{"compound": "Zr3TiTa6Si8", "space_group": "P1", "method": "HSE06", "remark": "doubtful: it includes the strain energy of another functional's geometry", "formation energy [eV/atom]": -0.9}
{"compound": "Nb₃Co", "space_group": "P4/mmm", "method": "RPA@PBEsol", "remark": "doubtful: it includes the strain energy of another functional's geometry", "formation energy [eV/atom]": 0.0}
{"compound": "ScAgOSe", "space_group": "P4/nmm", "method": "r2SCAN", "theoretical smallest direct gap [eV]": 1.524}
{"compound": "Cs₂Li₄ReO₆", "space_group": "P-3m1", "method": "HSE06", "formation energy [eV/atom]": -1.7}
{"compound": "V₈CrMo", "space_group": "C2/m", "method": "vdW-DF-cx", "density of states within about 0.2 eV of the Fermi level [states/eV per atom]": 1.395}
{"compound": "TiCu₄Cd", "space_group": "F-43m", "method": "MACE-MPA-0 (machine-learned potential)", "bulk modulus [GPa]": 112}
{"compound": "Pt2Se3", "space_group": "R-3m", "method": "r2SCAN+rVV10", "formation energy [eV/atom]": -0.4}
{"compound": "MgZnO2", "space_group": "I-42d", "measured": "MgZnO2 (alloy, P63mc): band gap 4.5 eV (film)", "method": "evGW@r2SCAN", "theoretical band gap [eV]": 5.1}
{"compound": "Mn₂CoS₂O₄", "space_group": "Cm", "system": "+1.6% [010] uniaxial strain", "method": "LDA", "net magnetic moment [μB/atom]": 0.6}
{"compound": "Ti₄CoCu₈Al₃", "space_group": "P4/mmm", "system": "(001) biaxial strain, ε∥ = +1.6%, ε⊥ = 0", "method": "PBEsol", "theoretical band gap [eV]": 0.0}
{"compound": "LiH4PCO3", "space_group": "P21/c", "method": "LDA", "theoretical band gap [eV]": 5.7}
{"compound": "PdO₂F", "space_group": "C222₁", "method": "HSE06", "formation energy [eV/atom]": -0.3}
{"compound": "BiMoN₃", "space_group": "Ama2", "system": "+2% [100] uniaxial strain", "method": "vdW-DF3-opt2", "theoretical smallest direct gap [eV]": 1.084}
{"compound": "ZnInAsSe", "space_group": "R3m", "system": "+4.5% (0001) biaxial strain", "method": "r2SCAN", "median energy of the optical transitions [eV]": 3.881, "energy relative to the unstrained cell [meV/atom]": 36.00, "mean in-plane stress, positive in tension [GPa]": 4.560}
{"compound": "TiNbMoCo", "space_group": "Imm2", "method": "r2SCAN", "transverse speed of sound in a polycrystal [km/s]": 2.784, "elastic Debye temperature [K]": 378.2}
{"compound": "BiS (bismuth monosulfide)", "space_group": "P-3m1", "method": "rev-vdW-DF2", "formation energy [eV/atom]": -0.4}
{"compound": "Mg2GeSiN4", "space_group": "I-42m", "method": "PET-OMat-S (machine-learned potential)", "bulk modulus [GPa]": 160}
{"compound": "Lu2In2SeS5", "space_group": "Cm", "method": "PET-OMat-S+D3(BJ) (machine-learned potential)", "bulk modulus [GPa]": 39}
{"compound": "Sr2CuO2Cl2", "space_group": "I4/mmm", "measured": "volume 17.63 Å³/atom (diffraction)", "method": "PBEsol", "volume [Å³/atom]": 17}
{"compound": "Co₈NiPd", "space_group": "P3m1", "method": "PET-OMat-S (machine-learned potential)", "formation energy [eV/atom]": 0.0}
{"compound": "CuCrS₂ (copper chromium disulfide)", "space_group": "R3m", "measured": "ordered moment 2.37 μB (for Cr, by neutron diffraction)", "method": "LDA", "density of states within about 0.2 eV of the Fermi level [states/eV per atom]": 0.471, "mean Fermi velocity [10⁵ m/s]": 3.455, "spin polarisation near the Fermi level [%]": 94.42, "largest spin moment on one atom [μB]": 3.235}
{"compound": "InGaSSe", "space_group": "Pmn21", "system": "-2% biaxial strain in the (001) plane", "method": "PBEsol", "remark": "doubtful: it relaxed to a cell whose proportions differ from the given one's by over 8%", "mean electron effective mass [m_e]": 0.19}
{"compound": "Cd₆S₂SeTe₃", "space_group": "P3m1", "system": "-0.8% (10-10) biaxial strain", "method": "PET-MAD-S 1.6+D3(BJ) (machine-learned potential)", "volume [Å³/atom]": 30}
{"compound": "Hf5TaNbC3", "space_group": "P3m1", "method": "MACE-MPA-0 (machine-learned potential)", "remark": "without LO-TO splitting", "highest zone-center phonon frequency [cm-1]": 566}